{"formula": "Ti2TaAl3", "sg": "Cmmm, #65", "xc": "OFR2", "volume [Å³/atom]": 16.0}
{"formula": "TiTa3Nb2C6", "sg": "P3m1, #156", "xc": "revTPSS", "energy of formation [eV/atom]": -0.74}
{"formula": "ordered Rb0.5Li0.5Cl", "sg": "P4/nmm, #129", "xc": "DFT-HSE06", "calculated smallest direct gap [eV]": 6.447}
{"formula": "CsK4CuO2Se", "sg": "P4/mmm", "case": "+1.5% uniaxial strain along [001]", "xc": "PBEsol+D3", "volume [Å³/atom]": 28.3}
{"formula": "Ag2AlSn", "sg": "P4/mmm, #123", "xc": "DFT (LDA)", "remark": "without LO-TO splitting", "top optical phonon [cm-1]": 201}
{"formula": "Ta2WSi2", "sg": "P4/mbm, #127", "xc": "DFT-HSE06", "density of states within about 0.2 eV of the Fermi level [states/eV per atom]": 0.389}
{"formula": "Ti2CN", "sg": "P3m1", "xc": "rev-vdW-DF2", "volume [Å³/atom]": 9.8}
{"formula": "TiRu3", "sg": "Pm-3m, #221", "xc": "PET-OMat-S (machine-learned potential)", "volume [Å³/atom]": 14.3}
{"formula": "ordered CuS0.8Te0.2", "sg": "R3m, #160", "xc": "MACE-MPA-0 (machine-learned potential)", "lowest optical phonon at the zone centre (negative if imaginary) [cm⁻¹]": 31.76}
{"formula": "SrSnHgO2Cl2", "sg": "Cm", "xc": "mBEEF", "remark": "doubtful", "hole mass (harmonic mean over directions) [m_e]": 1.924}
{"formula": "MnCo2Al", "sg": "Fm-3m, #225", "case": "biaxially strained by +2.4% in the (111) plane", "xc": "CHGNet 0.3.0 (machine-learned potential)", "lowest optical phonon at the zone centre (negative if imaginary) [cm⁻¹]": 160.2}
{"formula": "YScInN3", "sg": "I4mm, #107", "case": "biaxially strained by +0.8% in the (001) plane", "xc": "DSH", "calculated smallest direct gap [eV]": 1.942}
{"formula": "LaYRh2", "sg": "Pm, #6", "xc": "BLYP", "density of states within about 0.4 eV of the Fermi level [states/eV per atom]": 0.483}
{"formula": "SrMg2Au", "sg": "Cmcm, #63", "xc": "vdW-DF-C09", "density of states within about 0.2 eV of the Fermi level [states/eV per atom]": 0.583}
{"formula": "Ca2ScNbO6", "sg": "R-3, #148", "xc": "vdW-DF3-opt2", "volume [Å³/atom]": 12.4}
{"formula": "MnIn", "sg": "P6/mmm", "case": "+1% uniaxial strain along [11-20]", "xc": "DFT-PBEsol", "remark": "without LO-TO splitting", "top optical phonon [cm-1]": 251}
{"formula": "Rb4ZnSb2", "sg": "R-3m, #166", "xc": "DFT-PBEsol", "remark": "doubtful", "mean electronic relative permittivity": 5.254, "long-wavelength refractive index (mean over directions)": 2.292}
{"formula": "Cd6Te5Se", "sg": "P31m, #157", "xc": "PET-MAD-S 1.6 (machine-learned potential)", "transverse speed of sound in a polycrystal [km/s]": 1.513, "elastic Debye temperature [K]": 156.1}
{"formula": "sulphur trioxide", "sg": "P21/c, #14", "case": "[001]–[010] shear strain: +4.5%", "xc": "optB88-vdW", "energy relative to the unstrained cell [meV/atom]": 0.909, "shear stress [GPa]": 0.533}
{"formula": "cubic barium disilicide", "case": "+1.5% axial strain in the [001] direction", "xc": "vdW-DF3-opt2", "volume [Å³/atom]": 25.5, "experiment": "unstrained BaSi2 (P-3m1): volume = 25.20 Å³/atom (diffraction)"}
{"formula": "Zr2ZnAgIn2", "sg": "P-6m2", "xc": "optB88-vdW", "density of states within about 0.4 eV of the Fermi level [states/eV per atom]": 0.582}
{"formula": "PdCuMg2", "sg": "P4/mmm", "xc": "DFT-PBEsol", "lowest optical phonon at the zone centre (negative if imaginary) [cm⁻¹]": 45.31}
{"formula": "MnCuP4", "sg": "P2/m, #10", "xc": "DFT-PBEsol", "lowest optical phonon at the zone centre (negative if imaginary) [cm⁻¹]": 165.2}
{"formula": "Ag2CaSiTe4", "sg": "I-42m, #121", "xc": "DFT-r2SCAN", "mean electron mass [m_e]": 0.23}